{"compound": "Na2LiAuS2", "space_group": "Ibam, orthorhombic", "method": "r²SCAN", "ρ [g cm⁻³]": 4.17, "formation energy ΔEcp relative to the most competing phases [meV/atom]": 26, "atomisation energy per atom [eV/atom]": 3.26}
{"compound": "KTlPb2S3", "space_group": "Cc, monoclinic", "method": "r2SCAN+rVV10", "magnetization M [Bohr magnetons per atom]": 0.0}
{"compound": "Ti3VFe2P3", "space_group": "Amm2, orthorhombic", "method": "r²SCAN", "magnetization M [Bohr magnetons per atom]": 0.0}
{"compound": "FeZrCl6", "space_group": "C2/c, monoclinic", "method": "r2SCAN+U", "remark": "the magnetic order is undecided", "magnetization M [Bohr magnetons per atom]": 0.5}
{"compound": "SO2Cl2", "space_group": "Fdd2, orthorhombic", "method": "rev-vdW-DF2", "average volume per atom [Å3/atom]": 22}
{"compound": "MnSn(BO3)2", "space_group": "R-3, rhombohedral", "method": "GGA-PBE", "average volume per atom [Å3/atom]": 10, "experimental value": "volume = 10.15 Å³/atom (diffraction)"}
{"compound": "LaBe2B2", "space_group": "I4/mmm", "method": "r²SCAN", "ρ [g cm⁻³]": 4.92, "atomisation energy per atom [eV/atom]": 4.83, "density of states at the Fermi level [per eV per atom]": 0.294}
{"compound": "LuHCl2", "space_group": "P63/mmc", "method": "rev-vdW-DF2", "average volume per atom [Å3/atom]": 18}
{"compound": "CuNiF4", "space_group": "P-421m", "method": "r²SCAN", "average volume per atom [Å3/atom]": 11}
{"compound": "GdRhPtSi", "space_group": "Cmcm, orthorhombic", "method": "r²SCAN", "heat of formation [eV/atom]": -1.3}
{"compound": "MnSbS2Br", "space_group": "C2/m, monoclinic", "method": "r2SCAN+rVV10", "maximum spin polarization of the current over all directions [%]": 0.0, "maximum altermagnetic spin splitting [eV]": 0.00, "average AM spin splitting [eV]": 0.000}
{"compound": "Sc2MgGaSi", "space_group": "Pmc21, orthorhombic", "method": "r²SCAN", "bulk modulus [GPa]": 83}
{"compound": "K2RhAs2", "space_group": "Cmcm, orthorhombic", "method": "GGA-PBEsol", "heat of formation [eV/atom]": -0.4}
{"compound": "NaTiSi2O6", "space_group": "C2/c", "method": "r2SCAN+U", "average volume per atom [Å3/atom]": 11, "experimental value": "volume = 10.93 Å³/atom (240 K, diffraction)"}
{"compound": "GaAl2CrO6", "space_group": "Cm, monoclinic", "method": "r2SCAN+U", "formation energy ΔEcp relative to the most competing phases [meV/atom]": 62}
{"compound": "Tl2HgO2", "space_group": "C2/m, monoclinic", "method": "r2SCAN+rVV10", "ρ [g cm⁻³]": 10.17, "atomisation energy per atom [eV/atom]": 2.83}